First-principles data

## MgMnCl6 (P312)
HSE06 results
directionally averaged hole effective mass (harmonic mean): 1.083 m0
highest spin magnetic moment among all atomic sites: 3.239 μ_B

## orthorhombic Sr₃SnTe₄ (No. 25)
r2SCAN results
directionally averaged hole effective mass (harmonic mean): 0.441 m0

## tetragonal SrAg₂S₂ (No. 139)
WC results
remark: doubtful
directionally averaged hole effective mass (harmonic mean): 0.574 m0

## tetragonal Au₂AlBSe₄ (No. 82)
r2SCAN-L results
directionally averaged hole effective mass (harmonic mean): 0.768 m0

## monoclinic SnGeS₂Se₂ (No. 8)
HSE06+D3 results
remark: doubtful
directionally averaged hole effective mass (harmonic mean): 0.579 m0

## triclinic InGaB₂N₄ (No. 1)
PBEsol results
directionally averaged hole effective mass (harmonic mean): 0.491 m0

## 2H-WSe₂, shear strain of +1.12% between the [11̄00] and [112̄0] directions
mTASK results
directionally averaged hole effective mass (harmonic mean): 0.803 m0
median ħω of optical transitions: 4.771 eV
experiment: WSe2 (2H (Bernal-stacked) bilayer, P63/mmc): hole mass = 0.38 m_e (few layers, 2 layers, scanning SET compressibility)

## Kr (P63/mmc), at 1 GPa
r2SCAN+D3(BJ) results
directionally averaged hole effective mass (harmonic mean): 1.694 m0

## C6H4N2O4 (P21/c), at 3 GPa
r2SCAN+D3(BJ) results
remark: doubtful
directionally averaged hole effective mass (harmonic mean): 2.715 m0

## tetragonal CsMg₄Bi₃ (No. 123)
TASK results
directionally averaged hole effective mass (harmonic mean): 0.756 m0

## trigonal BaMgAg₂As₂O₈ (No. 147), keeping the BaMgAg₂V₂O₈ lattice
TM results
remark: doubtful
directionally averaged hole effective mass (harmonic mean): 1.992 m0

## orthorhombic Ba₂Lu₂O₅ (No. 46)
r2SCAN results
remark: doubtful
directionally averaged hole effective mass (harmonic mean): 0.898 m0